DFT results

With r2SCAN+rVV10, we obtain for chromous sulfide (I4/m, no. 87) a formation energy of -0.87 eV/atom. In the lab, CrS (phase not stated) shows a formation enthalpy of -155.7 kJ/mol (298 K).
With GGA-PBE, we obtain for NaCl-type yttrium monoarsenide a formation energy of -1.57 eV/atom. In experiments on YAs (Fm-3m), the formation enthalpy is -324 kJ/mol (298 K, thermochemical tables).
With r2SCAN+rVV10, we obtain for NaSbSe<sub>2</sub> (R-3m, no. 166) a formation energy of -0.73 eV/atom.
With GGA-PBE, we obtain for CeOsSi<sub>2</sub> (Immm, no. 71) a formation energy of -0.63 eV/atom.
Calculations on Y<sub>7</sub>Rh<sub>3</sub> (P6<sub>3</sub>mc, no. 186) with GGA-PBE yield a formation energy of -0.60 eV/atom.
Calculations on ScCrV<sub>2</sub>O<sub>6</sub> (C2/c, no. 15) with GGA-PBE yield a formation energy of -2.40 eV/atom.
Calculations on Pb<sub>2</sub>MgF<sub>6</sub> (C2/c, no. 15) with HSE yield a formation energy of -2.81 eV/atom.
Calculations on ThCoGe (Pnma, no. 62) with r²SCAN yield a formation energy of -0.56 eV/atom.
Calculations on CsFeO<sub>2</sub> (Ima2, no. 46) with r²SCAN yield a formation energy of -1.79 eV/atom.
Calculations on Th7Rh3 (P63mc) with r²SCAN yield a formation energy of -0.61 eV/atom. As measured, it has a formation enthalpy of -757.3 kJ/mol, or -0.7849 eV/atom (hexagonal, 298 K).
With r²SCAN, we obtain for CsSbBr<sub>6</sub> (C2/c, no. 15) a formation energy of -0.94 eV/atom.
With GGA-PBE, we obtain for Li<sub>2</sub>(N<sub>3</sub>)Cl (P4<sub>2</sub>/mmc, no. 131) a formation energy of -0.69 eV/atom.